Computed values

At the PBE level, 10H-ZnS shows an a-axis lattice constant of 3.848 Å, a cell length c of 31.45 Å, a theoretical density of 4.011 g cm⁻³, an average nearest-neighbor distance of 2.357 Å and a shortest interatomic distance involving Zn of 2.357 Å. Experimentally, it has a = 3.824, c = 31.2 Å (wurtzite 10H). Experimentally, ZnS (wurtzite 2H, P63mc) has a density of 4.09 g/cm³ (X-ray density). According to PBEsol, Co₃NiGe₄ [R3, No. 146] (-0.8% equibiaxial strain in (0001)) has an a-axis lattice constant of 6.426 Å, a cell length c of 8.014 Å, a theoretical density of 9.142 g cm⁻³, an average nearest-neighbor distance of 2.362 Å, a shortest center-to-vertex distance in the Co coordination polyhedron of 2.354 Å and a d_max from Co to its first coordination shell of 2.826 Å. According to PBE, CoRu₃Si₄ [Pm, No. 6] (P = 6 GPa) has an a-axis lattice constant of 5.650 Å, a cell parameter along the b axis of 2.919 Å, a cell length c of 6.244 Å, a theoretical density of 7.652 g cm⁻³, an average nearest-neighbor distance of 2.380 Å and a shortest center-to-vertex distance in the Si coordination polyhedron of 2.333 Å. According to PBE, Li3ZnSn [R3m] (+3.6% uniaxial strain along [0001]) has an a-axis lattice constant of 4.550 Å, a cell length c of 14.71 Å, a theoretical density of 3.869 g cm⁻³, an average nearest-neighbor distance of 2.771 Å, a shortest center-to-vertex distance in the Zn coordination polyhedron of 2.740 Å and a d_max from Zn to its first coordination shell of 3.332 Å. At the PBEsol level, GeSnSi₄N₈ [P1, No. 1] (-2.4% axial strain in the [100] direction) shows an a-axis lattice constant of 5.636 Å, a cell parameter along the b axis of 5.809 Å, a cell length c of 5.825 Å, a theoretical density of 4.665 g cm⁻³, an average nearest-neighbor distance of 1.753 Å and a shortest center-to-vertex distance in the Si coordination polyhedron of 1.695 Å. At the PBEsol level, 2H-AgAlO₂ (+1.5% equibiaxial strain in (0001)) shows an a-axis lattice constant of 2.925 Å, a cell length c of 12.13 Å, a theoretical density of 6.166 g cm⁻³, an average nearest-neighbor distance of 1.973 Å, a shortest center-to-vertex distance in the Ag coordination polyhedron of 2.086 Å and a d_max from Ag to its first coordination shell of 2.086 Å. In the lab, unstrained AgAlO2 (2H, P63/mmc) shows a = 2.896, c = 12.219 Å (single crystal, X-ray diffraction). According to PBE, ordered Sn₀.₅Ge₀.₅ [R3̄m, No. 166] has an a-axis lattice constant of 4.388 Å, a cell length c of 21.86 Å, a theoretical density of 5.230 g cm⁻³, an average nearest-neighbor distance of 2.662 Å and a shortest interatomic distance involving Sn of 2.690 Å. At the PBEsol level, double perovskite Ba₂AgO₆I (P = 12 GPa) shows an a-axis lattice constant of 8.168 Å, a theoretical density of 7.380 g cm⁻³, a shortest center-to-vertex distance in the Ba coordination polyhedron of 2.892 Å, a d_max from Ba to its first coordination shell of 2.892 Å and a relative change in volume ΔV/V0 of -8.654 %. At the PBEsol level, KLaAu₄O₈ [I4̄, No. 82] (+1% equibiaxial strain in (001)) shows an a-axis lattice constant of 6.272 Å, a cell length c of 10.10 Å, a theoretical density of 9.143 g cm⁻³, an average nearest-neighbor distance of 2.093 Å, a shortest center-to-vertex distance in the O coordination polyhedron of 2.002 Å and a d_max from O to its first coordination shell of 2.013 Å. According to PBEsol, InGa₂AlO₆ [Cm, No. 8] (+1.5% equibiaxial strain in (010)) has an a-axis lattice constant of 12.44 Å, a cell parameter along the b axis of 3.067 Å, a cell length c of 6.126 Å, a theoretical density of 5.523 g cm⁻³, an average nearest-neighbor distance of 1.891 Å and a shortest center-to-vertex distance in the O coordination polyhedron of 1.821 Å. According to PBE, TaSiCSn [Pmm2] (-0.5% uniaxial strain along [001]) has an a-axis lattice constant of 2.998 Å, a cell parameter along the b axis of 3.110 Å, a cell length c of 7.310 Å, a theoretical density of 8.277 g cm⁻³, an average nearest-neighbor distance of 2.142 Å and a shortest center-to-vertex distance in the Ta coordination polyhedron of 2.700 Å. At the PBE level, Na₂LiSc₃S₆ [P2/m, No. 10] (P = 10 GPa) shows an a-axis lattice constant of 6.194 Å, a cell parameter along the b axis of 3.644 Å, a cell length c of 8.853 Å, a theoretical density of 3.160 g cm⁻³, an average nearest-neighbor distance of 2.487 Å and a shortest center-to-vertex distance in the Li coordination polyhedron of 2.404 Å. According to LDA, Pb₂SnNbO₆ [P4/mmm, No. 123] (P = 10 GPa) has an a-axis lattice constant of 3.970 Å, a cell length c of 7.930 Å, a theoretical density of 9.594 g cm⁻³, an average nearest-neighbor distance of 2.138 Å, a shortest center-to-vertex distance in the O coordination polyhedron of 1.957 Å and a d_max from O to its first coordination shell of 2.008 Å. At the rVV10 level, AuSb₂GaTe₅ [P3̄m1, No. 164] shows an a-axis lattice constant of 4.327 Å, a cell length c of 33.68 Å, a theoretical density of 6.982 g cm⁻³, an average nearest-neighbor distance of 3.014 Å, a shortest center-to-vertex distance in the Te coordination polyhedron of 2.922 Å and a d_max from Te to its first coordination shell of 3.237 Å. According to r²SCAN, hexagonal Laves phase ZrOs₂ has an a-axis lattice constant of 5.199 Å, a cell length c of 8.583 Å, a theoretical density of 15.59 g cm⁻³ and an average nearest-neighbor distance of 2.708 Å. Measurements on it find a = 5.219, c = 8.538 Å (C14). At the r²SCAN level, ordered Zr₀.₂₅Ti₀.₇₅N [Cmmm, No. 65] (+0.8% equibiaxial strain in (001)) shows an a-axis lattice constant of 6.183 Å, a cell parameter along the b axis of 8.740 Å, a cell length c of 3.055 Å, a theoretical density of 5.850 g cm⁻³, an average nearest-neighbor distance of 2.152 Å and a shortest center-to-vertex distance in the Ti coordination polyhedron of 2.122 Å. At the PBE+D3(BJ) level, tetragonal PbO shows an a-axis lattice constant of 4.034 Å, a cell length c of 4.994 Å, a theoretical density of 9.119 g cm⁻³ and an average nearest-neighbor distance of 2.341 Å. Experiment gives it a = 3.976, c = 5.023 Å (tetragonal) and a density of 9.334 g/cm³ (litharge, 300 K, X-ray cell volume). According to PBE, CaZnSn₂ [P4/mmm, No. 123] has an a-axis lattice constant of 4.636 Å, a cell length c of 4.570 Å, a theoretical density of 5.797 g cm⁻³ and an average nearest-neighbor distance of 3.255 Å. According to PBEsol, ZrPt₂NiGe₄ [Pm, No. 6] (-2% axial strain in the [010] direction) has an a-axis lattice constant of 5.841 Å, a cell parameter along the b axis of 3.688 Å, a cell length c of 6.084 Å, a theoretical density of 10.53 g cm⁻³, an average nearest-neighbor distance of 2.473 Å and a shortest center-to-vertex distance in the Pt coordination polyhedron of 2.508 Å. According to rev-vdW-DF2, Ge₂Al₂Te₅ [P3̄m1, No. 164] (-2.4% equibiaxial strain in (0001)) has an a-axis lattice constant of 4.006 Å, a cell length c of 17.17 Å, a theoretical density of 5.826 g cm⁻³, an average nearest-neighbor distance of 2.836 Å, a shortest center-to-vertex distance in the Te coordination polyhedron of 2.704 Å and a d_max from Te to its first coordination shell of 2.969 Å. According to PBE+D3(BJ), Hf₂ZrS₆ [C2/m, No. 12] (-1.5% equibiaxial strain in (001)) has an a-axis lattice constant of 18.47 Å, a cell parameter along the b axis of 3.557 Å, a cell length c of 5.772 Å, a theoretical density of 5.608 g cm⁻³, an average nearest-neighbor distance of 2.527 Å and a shortest center-to-vertex distance in the S coordination polyhedron of 2.524 Å. According to r²SCAN, RbFeCl₃ [P6₃/mmc, No. 194] (-1% equibiaxial strain in (0001)) has an a-axis lattice constant of 7.043 Å, a cell length c of 5.906 Å, a theoretical density of 3.242 g cm⁻³, an average nearest-neighbor distance of 2.682 Å, a shortest center-to-vertex distance in the Cl coordination polyhedron of 2.472 Å and a d_max from Cl to its first coordination shell of 2.472 Å. When unstrained RbFeCl3 (P63/mmc) is measured, a = 6.99, c = 5.95 Å (4.2 K, neutron powder diffraction). At the PBE level, D022-TiGa₃ [I4/mmm, No. 139] (-2% axial strain in the [110] direction) shows an a-axis lattice constant of 3.767 Å, a cell length c of 8.853 Å, a theoretical density of 6.797 g cm⁻³, an average nearest-neighbor distance of 2.635 Å, a shortest center-to-vertex distance in the Ti coordination polyhedron of 2.635 Å and a d_max from Ti to its first coordination shell of 2.906 Å. In experiments on unstrained TiGa3 (D022, I4/mmm), a = 3.789, c = 8.734 Å. At the PBE level, Pr9V4B [P63/mmc] shows an a-axis lattice constant of 9.238 Å and a cell length c of 10.23 Å. At the PBE level, Pb2MgMoO6 [I4/m] (-2% biaxial strain in the (001) plane) shows an a-axis lattice constant of 5.533 Å, a cell length c of 8.295 Å, a theoretical density of 8.247 g cm⁻³, an average nearest-neighbor distance of 2.083 Å, a shortest center-to-vertex distance in the Mo coordination polyhedron of 1.920 Å and a d_max from Mo to its first coordination shell of 1.968 Å. At the PBE level, CaPbTi₂O₆ [P4mm, No. 99] (-0.75% axial strain in the [110] direction) shows an a-axis lattice constant of 5.361 Å, a cell length c of 4.678 Å, a theoretical density of 5.423 g cm⁻³, an average nearest-neighbor distance of 1.974 Å, a shortest center-to-vertex distance in the Pb coordination polyhedron of 2.485 Å and a d_max from Pb to its first coordination shell of 2.797 Å. According to PBEsol, Au₄VO₄ [I4̄2m, No. 121] has an a-axis lattice constant of 8.154 Å, a cell length c of 4.027 Å, a theoretical density of 11.20 g cm⁻³, an average nearest-neighbor distance of 1.957 Å, a shortest center-to-vertex distance in the O coordination polyhedron of 1.733 Å and a d_max from O to its first coordination shell of 1.733 Å. At the PBE level, MnCoNi4Al4 [P4mm] (+3% biaxial strain in the (001) plane) shows an a-axis lattice constant of 2.985 Å, a cell length c of 13.85 Å, a theoretical density of 6.147 g cm⁻³, an average nearest-neighbor distance of 2.511 Å, a shortest center-to-vertex distance in the Mn coordination polyhedron of 2.509 Å and a d_max from Mn to its first coordination shell of 2.985 Å. At the PBE level, Zr2HfSnTe8 [P2/m] (remark: doubtful) shows an a-axis lattice constant of 7.032 Å and a cell length c of 7.043 Å. According to PBE, Mn₃RuGe₄ [R3, No. 146] (P = 4 GPa) has an a-axis lattice constant of 6.746 Å, a cell length c of 8.256 Å, a theoretical density of 8.518 g cm⁻³ and an average nearest-neighbor distance of 2.434 Å. At the r²SCAN level, Ge3Si [P-6m2] (-2% uniaxial strain along [0001]) shows an a-axis lattice constant of 3.960 Å, a cell length c of 12.79 Å, a theoretical density of 4.705 g cm⁻³, an average nearest-neighbor distance of 2.400 Å, a shortest center-to-vertex distance in the Si coordination polyhedron of 2.339 Å and a d_max from Si to its first coordination shell of 2.410 Å. According to PBE, Sn₂ZrTiO₆ [P4mm, No. 99] (P = 8 GPa) has an a-axis lattice constant of 5.536 Å, a cell length c of 4.265 Å, a theoretical density of 6.003 g cm⁻³, an average nearest-neighbor distance of 1.997 Å, a shortest center-to-vertex distance in the O coordination polyhedron of 1.735 Å and a d_max from O to its first coordination shell of 2.077 Å.